Calculated properties

ilmenite-type LiTaO3 (space group R-3), (0001) surface, 9.7 Å film by DFT (PBEsol) => ionization potential 6.8 eV
orthorhombic germanium selenide, 2D form, 1 layer by revPBE => ionization potential 4.4 eV [measured: GeSe (orthorhombic (GeS-type, Pnma)): ionisation energy = 5.47 eV (photoemission)]